Calculated properties

Q: What does MACE-MPA-0 (machine-learned potential) give for rock-salt ZrN in Fm3̄m, no. 225?
A: The VRH shear modulus G is 127.1 GPa, the modulus of elasticity (Hill average) is 326.0 GPa, the single-crystal elastic constant C11 is 482.8 GPa, the single-crystal elastic constant C12 is 133.6 GPa, the single-crystal elastic constant C44 is 102.6 GPa and the ν_VRH is 0.283.
Experiment gives it a shear modulus of 159 GPa (NaCl type), a Young's modulus of 510 GPa (fcc), a C11 of 471 GPa (rock salt), a C12 of 88 GPa (rock salt), a C44 of 138 GPa (295 K, neutron scattering) and a Poisson's ratio of 0.25.

Q: What does MACE-MPA-0 (machine-learned potential) give for B2 HfPt in Pm3̄m, no. 221?
A: The VRH shear modulus G is 32.12 GPa, the modulus of elasticity (Hill average) is 90.68 GPa, the single-crystal elastic constant C11 is 191.8 GPa, the single-crystal elastic constant C12 is 160.8 GPa, the single-crystal elastic constant C44 is 52.09 GPa and the ν_VRH is 0.412.

Task: estimate the PET-OMAD-S (machine-learned potential) result for MgCdGe₂O₆ in R3, no. 146.
Answer: VRH shear modulus G 73.02 GPa, modulus of elasticity (Hill average) 190.7 GPa, single-crystal elastic constant C11 326.6 GPa, single-crystal elastic constant C12 142.9 GPa, single-crystal elastic constant C13 85.08 GPa and single-crystal elastic constant C33 232.8 GPa

Task: estimate the MACE-MPA-0 (machine-learned potential) result for Ba2PbHfO6 in P4/mmm.
Answer: VRH shear modulus G 73.10 GPa and modulus of elasticity (Hill average) 185.1 GPa

Task: estimate the PET-MAD-S 1.6 (machine-learned potential) result for Sc₃GaP₄ in Cm, no. 8.
Answer: VRH shear modulus G 14.98 GPa, modulus of elasticity (Hill average) 42.01 GPa, ν_VRH 0.403, polycrystalline longitudinal sound velocity 5.757 km/s, transverse sound velocity vt of the polycrystalline aggregate 2.325 km/s and θD from the mean sound velocity 269.5 K

Task: estimate the PET-OMat-S (machine-learned potential) result for CoPtNi₂ in R3m, no. 160.
Answer: VRH shear modulus G 97.26 GPa, modulus of elasticity (Hill average) 252.1 GPa, single-crystal elastic constant C11 372.2 GPa, single-crystal elastic constant C12 147.4 GPa, single-crystal elastic constant C13 114.6 GPa and single-crystal elastic constant C33 359.4 GPa

Q: What does EAM (force field) give for Fe2Pt3Ni3 in P-4m2?
A: The VRH shear modulus G is 53.05 GPa, the modulus of elasticity (Hill average) is 145.9 GPa, the single-crystal elastic constant C11 is 229.9 GPa, the single-crystal elastic constant C12 is 178.4 GPa, the single-crystal elastic constant C13 is 177.4 GPa and the single-crystal elastic constant C33 is 230.1 GPa.

Task: estimate the GFN1-xTB (tight binding) result for In₃P₂As in Cc, no. 9.
Answer: VRH shear modulus G 21.10 GPa and modulus of elasticity (Hill average) 56.90 GPa